Computed values

Ge13C3 (R3m); DFT (r2SCAN); V/N: 18.6 Å3/atom
C12H12O4 (C2/m), at 4.5 GPa; optB88-vdW; V/N: 7.3 Å3/atom; vs expt.: C12H12O4 (C2/m) at ambient pressure: volume = 9.20 Å³/atom (293 K, diffraction)